Computed values

## hexagonal BeSiY [P63/mmc, #194], spin-orbit: if heavy
phonons alone in r2SCAN, at 300 K results
resistivity due to electron-phonon scattering at 300 K: 16.39 uOhm cm
electron λ_mfp (300 K, r2SCAN, any SOC correction applied): 9.4 nm

## rhombohedral CHf2N [R-3m, #166], spin-orbit: if heavy
the Boltzmann equation for a metal (on r2SCAN's electron-phonon coupling, with PBEsol's spin-orbit correction) results
resistivity due to electron-phonon scattering at 300 K: 11.19 uOhm cm
phonon-limited resistivity at 300 K along the most conductive direction (r2SCAN, with any spin-orbit correction): 10.85 uOhm cm
maximum-to-minimum directional resistivity ratio from r2SCAN with any spin-orbit coupling correction: 1.10
electron λ_mfp (300 K, r2SCAN, any SOC correction applied): 9.7 nm
r2SCAN Drude scattering time τ of electrons at 300 K, including any SOC correction: 9.1 fs
r2SCAN square-wire resistivity ρ (w = 8 nm, T = 300 K, any SOC correction included): 24.8 uOhm cm

## hexagonal B4MnTi [P6/mmm, #191]
phonons alone in PBEsol, with the spins held in order, at 300 K results
resistivity due to electron-phonon scattering at 300 K: 25.29 uOhm cm
mean free path of conduction electrons at 300 K limited by lattice vibrations alone: 11.5 nm

## trigonal Be3CoNi2 [P-3m1, #164], spin-orbit: if heavy
phonons alone in r2SCAN, at 300 K results
resistivity due to electron-phonon scattering at 300 K: 4.46 uOhm cm
electron λ_mfp (300 K, r2SCAN, any SOC correction applied): 34.8 nm

## tetragonal AlTaZn2 [P4/mmm, #123], spin-orbit: if heavy
the Boltzmann equation for a metal (on r2SCAN's electron-phonon coupling, with PBEsol's spin-orbit correction) results
resistivity due to electron-phonon scattering at 300 K: 7.18 uOhm cm
phonon-limited resistivity at 300 K along the most conductive direction (r2SCAN, with any spin-orbit correction): 6.93 uOhm cm
maximum-to-minimum directional resistivity ratio from r2SCAN with any spin-orbit coupling correction: 1.12
electron λ_mfp (300 K, r2SCAN, any SOC correction applied): 24.4 nm
r2SCAN Drude scattering time τ of electrons at 300 K, including any SOC correction: 25.4 fs
r2SCAN square-wire resistivity ρ (w = 8 nm, T = 300 K, any SOC correction included): 27.5 uOhm cm

## cubic LiPtTe [F-43m, #216], spin-orbit: if heavy
the Boltzmann equation for a metal (on r2SCAN's electron-phonon coupling, with PBEsol's spin-orbit correction) results
resistivity due to electron-phonon scattering at 300 K: 22.62 uOhm cm
phonon-limited resistivity at 300 K along the most conductive direction (r2SCAN, with any spin-orbit correction): 22.62 uOhm cm
maximum-to-minimum directional resistivity ratio from r2SCAN with any spin-orbit coupling correction: 1.00
electron λ_mfp (300 K, r2SCAN, any SOC correction applied): 5.8 nm
r2SCAN Drude scattering time τ of electrons at 300 K, including any SOC correction: 7.2 fs
r2SCAN square-wire resistivity ρ (w = 8 nm, T = 300 K, any SOC correction included): 34.7 uOhm cm

## Hf2BeB3 [P-6m2], spin-orbit: if heavy
the Boltzmann equation for a metal (on r2SCAN's electron-phonon coupling, with PBEsol's spin-orbit correction) results
resistivity due to electron-phonon scattering at 300 K: 8.14 uOhm cm
phonon-limited resistivity at 300 K along the most conductive direction (r2SCAN, with any spin-orbit correction): 7.97 uOhm cm
maximum-to-minimum directional resistivity ratio from r2SCAN with any spin-orbit coupling correction: 1.07
electron λ_mfp (300 K, r2SCAN, any SOC correction applied): 13.8 nm
r2SCAN Drude scattering time τ of electrons at 300 K, including any SOC correction: 16.4 fs
r2SCAN square-wire resistivity ρ (w = 8 nm, T = 300 K, any SOC correction included): 19.5 uOhm cm

## θ-CuGa2 [P4/mmm], spin-orbit: if heavy
phonons alone in r2SCAN, at 300 K results
resistivity due to electron-phonon scattering at 300 K: 7.31 uOhm cm
electron λ_mfp (300 K, r2SCAN, any SOC correction applied): 14.1 nm

## vanadium aluminum carbide MAX phase, spin-orbit: if heavy
phonons alone in r2SCAN, at 300 K results
resistivity due to electron-phonon scattering at 300 K: 18.59 uOhm cm
electron λ_mfp (300 K, r2SCAN, any SOC correction applied): 7.0 nm
measured: resistivity = 80 μΩ cm (polycrystal, 295 K, four-probe)

## orthorhombic ditantalum nitride [Pnnm, #58], spin-orbit: if heavy
the Boltzmann equation for a metal (on r2SCAN's electron-phonon coupling, with PBEsol's spin-orbit correction) results
resistivity due to electron-phonon scattering at 300 K: 23.49 uOhm cm
phonon-limited resistivity at 300 K along the most conductive direction (r2SCAN, with any spin-orbit correction): 16.50 uOhm cm
maximum-to-minimum directional resistivity ratio from r2SCAN with any spin-orbit coupling correction: 2.52
electron λ_mfp (300 K, r2SCAN, any SOC correction applied): 5.3 nm
r2SCAN Drude scattering time τ of electrons at 300 K, including any SOC correction: 7.8 fs
r2SCAN square-wire resistivity ρ (w = 8 nm, T = 300 K, any SOC correction included): 25.8 uOhm cm
measured: Ta2N (hexagonal): resistivity = 263 μΩ cm

## cubic Cr2GaTe4 [Fd-3m, #227]
phonons alone in PBEsol, with the spins held in order, at 300 K results
resistivity due to electron-phonon scattering at 300 K: 93.18 uOhm cm
mean free path of conduction electrons at 300 K limited by lattice vibrations alone: 5.8 nm

## FeCo9 [P4/m]
phonons alone in PBEsol, with the spins held in order, at 300 K results
resistivity due to electron-phonon scattering at 300 K: 2.48 uOhm cm
mean free path of conduction electrons at 300 K limited by lattice vibrations alone: 61.0 nm
measured: FeCo9 (Fm-3m): resistivity = 19 μΩ cm (film, 20 Å thick)

## cubic Fe2Ni3Pt3 [Im-3m, #229]
phonons alone in PBEsol, with the spins held in order, at 300 K results
resistivity due to electron-phonon scattering at 300 K: 4.53 uOhm cm
mean free path of conduction electrons at 300 K limited by lattice vibrations alone: 37.8 nm

## Rh4Be3Al [Im-3m], spin-orbit: if heavy
phonons alone in r2SCAN, at 300 K results
resistivity due to electron-phonon scattering at 300 K: 4.14 uOhm cm
electron λ_mfp (300 K, r2SCAN, any SOC correction applied): 20.2 nm

## tetragonal Fe2PdPt [P4/mmm, #123]
phonons alone in PBEsol, with the spins held in order, at 300 K results
resistivity due to electron-phonon scattering at 300 K: 3.33 uOhm cm
mean free path of conduction electrons at 300 K limited by lattice vibrations alone: 46.8 nm

## cubic Li2PdSi [F-43m, #216], spin-orbit: if heavy
phonons alone in r2SCAN, at 300 K results
resistivity due to electron-phonon scattering at 300 K: 9.24 uOhm cm
electron λ_mfp (300 K, r2SCAN, any SOC correction applied): 9.2 nm

## cubic N2ScTi [Fd-3m, #227], spin-orbit: if heavy
phonons alone in r2SCAN, at 300 K results
resistivity due to electron-phonon scattering at 300 K: 18.44 uOhm cm
electron λ_mfp (300 K, r2SCAN, any SOC correction applied): 7.1 nm

## cubic Co3Fe5 [Im-3m, #229]
phonons alone in PBEsol, with the spins held in order, at 300 K results
resistivity due to electron-phonon scattering at 300 K: 2.77 uOhm cm
mean free path of conduction electrons at 300 K limited by lattice vibrations alone: 54.2 nm

## Y5As4Se [I4/m], spin-orbit: if heavy
phonons alone in r2SCAN, at 300 K results
resistivity due to electron-phonon scattering at 300 K: 18.04 uOhm cm
electron λ_mfp (300 K, r2SCAN, any SOC correction applied): 17.6 nm

## rhombohedral Rh8Si5Zn3 [R3, #146], spin-orbit: if heavy
phonons alone in r2SCAN, at 300 K results
resistivity due to electron-phonon scattering at 300 K: 64.46 uOhm cm
electron MFP at 300 K: 3.1 nm

## tetragonal Ni2Si2Y [I4/mmm, #139], spin-orbit: if heavy
phonons alone in r2SCAN, at 300 K results
resistivity due to electron-phonon scattering at 300 K: 16.65 uOhm cm
electron λ_mfp (300 K, r2SCAN, any SOC correction applied): 7.3 nm

## rhombohedral C4Cr3Tc2 [R3m, #160], spin-orbit: if heavy
phonons alone in r2SCAN, at 300 K results
resistivity due to electron-phonon scattering at 300 K: 23.40 uOhm cm
electron λ_mfp (300 K, r2SCAN, any SOC correction applied): 5.5 nm

## cubic IrRh3Sc4 [Im-3m, #229], spin-orbit: if heavy
the Boltzmann equation for a metal (on r2SCAN's electron-phonon coupling, with PBEsol's spin-orbit correction) results
resistivity due to electron-phonon scattering at 300 K: 4.87 uOhm cm
phonon-limited resistivity at 300 K along the most conductive direction (r2SCAN, with any spin-orbit correction): 4.87 uOhm cm
maximum-to-minimum directional resistivity ratio from r2SCAN with any spin-orbit coupling correction: 1.00
electron λ_mfp (300 K, r2SCAN, any SOC correction applied): 48.2 nm
r2SCAN Drude scattering time τ of electrons at 300 K, including any SOC correction: 71.3 fs
r2SCAN square-wire resistivity ρ (w = 8 nm, T = 300 K, any SOC correction included): 33.6 uOhm cm

## La2BiTe [R-3m], spin-orbit: if heavy
the Boltzmann equation for a metal (on r2SCAN's electron-phonon coupling, with PBEsol's spin-orbit correction) results
resistivity due to electron-phonon scattering at 300 K: 27.70 uOhm cm
phonon-limited resistivity at 300 K along the most conductive direction (r2SCAN, with any spin-orbit correction): 25.39 uOhm cm
maximum-to-minimum directional resistivity ratio from r2SCAN with any spin-orbit coupling correction: 1.14
electron λ_mfp (300 K, r2SCAN, any SOC correction applied): 8.4 nm
r2SCAN Drude scattering time τ of electrons at 300 K, including any SOC correction: 13.3 fs
r2SCAN square-wire resistivity ρ (w = 8 nm, T = 300 K, any SOC correction included): 55.2 uOhm cm